## Be2NiCdAl2 in Pm, No. 6, at 12 GPa
GGA-PBEsol results
atomic volume: 12.5 Å³ per atom

## Mo3AlC2 in P6_3/mmc, No. 194
DFT-LDA results
DOS within ~0.4 eV of EF: 0.719 states/eV per atom

## copper(II) gallate (CuGa2O4) in Fd-3m, No. 227
GGA-PBE results
remark: not the ground state; doubtful
DOS within ~0.4 eV of EF: 0.480 states/eV per atom

## rock-salt lead selenide in Fm-3m, No. 225, at 4 GPa
GGA-PBE results
atomic volume: 27.9 Å³ per atom
observed: PbSe (Fm-3m) at ambient pressure: volume 28.67 Å³/atom (298 K, diffraction)

## zinc selenide (ZnSe), +2% biaxial strain in the (111) plane
GGA-PBE results
lattice parameter a: 5.791 Å
ρ: 4.939 g/cc
mean nearest-neighbour (NN) spacing: 2.486 Å
minimum first-shell coordination distance d_min of Se: 2.486 Å
distance from Se to its farthest first-shell neighbor: 2.515 Å
lattice strain perpendicular to the (111) planes: -1.179 %
observed: unstrained ZnSe (cubic, F-43m): a = 5.671 Å; unstrained ZnSe (zincblende, F-43m): density 5.27 g/cm³

## L11 PtCu
r²SCAN results
DOS within ~0.2 eV of EF: 0.396 states/eV per atom
mean Fermi velocity ⟨vF⟩: 7.909 10⁵ m/s

## ordered In0.5Al0.5As0.5Sb0.5 in R3m, No. 160, on the lattice of InGaAsSb
DFT-LDA results
remark: doubtful: the gap is so narrow that the bands may be crossed or inverted
calculated minimum direct band gap: 0.120 eV

## GaAl2As3 in I-4m2, -1% uniaxial strain along [001]
GFN1-xTB (tight binding) results
atomic volume: 22.4 Å³ per atom